When orthorhombic CaFe5O7 (Cmcm) is calculated with r2SCAN+U, the cell volume per atom is 10.7 Å^3/atom. When CaFe5O7 (Cmcm) is measured, the volume is 10.59 Å³/atom (diffraction).
When Na vacancy in K3Na2SnP3 (Cmce) (site 8d at 0.08 0 0) is calculated with HSE06 (remark: further charges may be stable), the transition level ε(0/−1) measured from the VBM is 0.34 eV and the transition level ε(0/−1) measured down from the CBM is 1.48 eV.
We ran r2SCAN+U on a neutral Co vacancy in Y2Co(SO4)2(TeO3)2 (P-1) (Co-rich) and found that its energy of formation is 4.46 eV.
When interstitial H next to interstitial H in wurtzite AlN (P63mc) is calculated with HSE06, the total magnetic moment in charge state +2 is 0 Bohr magnetons, the total magnetic moment in charge state 0 is 0 Bohr magnetons and the total magnetic moment in charge state -2 is 0 Bohr magnetons.
We ran HSE06 on N on O's site in YScO2(O2) (Cm) (site 2a at 0.78 0 0.66) and found that its transition level ε(+1/0) measured from the VBM is 2.08 eV, its transition level ε(+1/0) measured down from the CBM is 3.37 eV, its transition level ε(0/−1) measured from the VBM is 2.54 eV and its transition level ε(0/−1) measured down from the CBM is 2.91 eV.
When the V_Si defect in andalusite (Al2SiO5) is calculated with r2SCAN with HSE06 band edges (remark: further charges may be stable), the transition level ε(+2/+1) measured from the VBM is 1.11 eV, the transition level ε(+2/+1) measured down from the CBM is 5.71 eV, the transition level ε(+1/0) measured from the VBM is 2.10 eV, the transition level ε(+1/0) measured down from the CBM is 4.73 eV, the transition level ε(0/−1) measured from the VBM is 2.99 eV and the transition level ε(0/−1) measured down from the CBM is 3.84 eV.
We ran r²SCAN on the tetragonal Sr4Sn3O10 (100) surface (I4/mmm) (terminated by Sr4Sn3O10 over Sr4Sn3O10) and found that its energy of occupied surface states above the valence band maximum is 0.35 eV, its unoccupied surface-state depth (E_c − E_ss) is 0.82 eV and its average surface stress (f_xx + f_yy)/2 (positive in tension) is 1.6 N/m.
When CuCo(PO4)2 (P21/m) is calculated with r²SCAN, the net magnetic moment μ is 0.00 μB per atom.
When the trigonal MgSb4Se7 (0001) surface (P-3m1) (terminated by Se over Sb and Se, from the bulk band edges) is calculated with r2SCAN+rVV10, the ionisation energy is 5.10 eV.
We ran r2SCAN+rVV10 on the triclinic C20H26O16Zn2 (1-10) surface (P-1) (terminated by O (out of ZnC3HO2) over H, C, O, ZnC3HO (out of ZnC3HO2) and CO) and found that its average surface stress (f_xx + f_yy)/2 (positive in tension) is -0.1 N/m.
When the Co_Cu defect in monoclinic CuAsO4 (C2/m) is calculated with HSE06 (remark: further charges may be stable), the transition level ε(+1/0) measured from the VBM is 0.08 eV and the transition level ε(+1/0) measured down from the CBM is 2.07 eV.
When monoclinic SrSe2F10 (C2/c) is calculated with r2SCAN+rVV10, the E_exfol is 21.9 meV/Å^2, the E_exf per atom is 37 meV per atom, the ionisation energy I of the free-standing layer is 8.45 eV and the depth of the monolayer conduction band minimum below the vacuum level is 2.93 eV.